Calculations on Al3RhNi (Cmcm, #63) with mBEEF yield a cell volume per atom of 13.0 A^3/atom. Calculations on Al2Cu2SeS3 (C2, #5) with r2SCAN+SOC yield a cell volume per atom of 19.1 A^3/atom. With MS1, we obtain for CuPdLaY (F-43m, #216) a cell volume per atom of 22.8 A^3/atom. With LAK, we obtain for ZnLi2Au (F-43m, #216) a cell volume per atom of 15.2 A^3/atom. Calculations on AuPt7 (Fm-3m, #225) with PBEsol yield a cell volume per atom of 15.3 A^3/atom. Calculations on rutile-type ZrO2 (P42/mnm, #136) with MS2 yield a cell volume per atom of 12.8 A^3/atom. In the lab, ZrO2 (P21/c) shows a volume of 11.73 Å³/atom (298 K, diffraction). Calculations on Al2AuAgLa8 (I4/mmm, #139) with BEEF-vdW yield a cell volume per atom of 30.8 A^3/atom. Calculations on W3Mo (P4/mmm) with PBEsol yield a cell volume per atom of 15.6 A^3/atom. With PBEsol, we obtain for La4Se3SCl4 (Pm, #6) (+2.4% biaxial strain in the (001) plane) a cell volume per atom of 24.6 A^3/atom. Calculations on HgAcO6I (P312, #149) (+1% biaxial strain in the (10-10) plane) with r²SCAN yield a cell volume per atom of 15.8 A^3/atom. Calculations on SnInCu10 (C2/m, #12) (-0.8% biaxial strain in the (010) plane) with r²SCAN yield a cell volume per atom of 13.0 A^3/atom. With HSE06, we obtain for Cu2CdGeS2Se2 (Fmm2) a cell volume per atom of 21.7 A^3/atom. Calculations on ordered Cd0.5Zn0.5O (C222, #21) with PET-MAD-S 1.6 (machine-learned potential) yield a cell volume per atom of 13.8 A^3/atom. Calculations on TaNbMo10 (C2/m) with HSE06 yield a cell volume per atom of 15.8 A^3/atom. Calculations on PbO (Pnma) with r2SCAN+rVV10 yield a cell volume per atom of 18.8 A^3/atom. Experimentally, PbO (P4/nmm) has a volume of 19.88 Å³/atom (300 K, diffraction). With r²SCAN, we obtain for Zn3AgKS2O2 (Cm, #8) a cell volume per atom of 16.9 A^3/atom. Calculations on ordered Si1.5Ge0.5C (I-4m2, #119) (+3% biaxial strain in the (100) plane) with PET-MAD-S 1.6 (machine-learned potential) yield a cell volume per atom of 13.6 A^3/atom. With HSE06, we obtain for Al3Fe4 (I4/mmm, #139) (+3% uniaxial strain along [001]) a cell volume per atom of 13.5 A^3/atom. Calculations on Ag2ScYS4 (Cmm2, #35) with LDA yield a cell volume per atom of 19.1 A^3/atom. Calculations on AlAgSe2 (P3m1, #156) (+1.5% uniaxial strain along [1-100]) with MACE-MPA-0 (machine-learned potential) yield a cell volume per atom of 22.1 A^3/atom. In experiments on unstrained AlAgSe2 (I-42d), the volume is 23.83 Å³/atom (diffraction). With r2SCAN+D3(BJ), we obtain for MgAl2Se4 (I-42m) (+1.5% biaxial strain in the (001) plane) a cell volume per atom of 25.1 A^3/atom. Calculations on Y3ScO (Pm-3m) with LAK yield a cell volume per atom of 24.4 A^3/atom. Calculations on Ca4TeSeF4 (Cmmm, #65) (+3% biaxial strain in the (001) plane) with PBEsol yield a cell volume per atom of 18.8 A^3/atom. With CAM-B3LYP, we obtain for Ba3MgCd2O6 (C2) a cell volume per atom of 18.8 A^3/atom.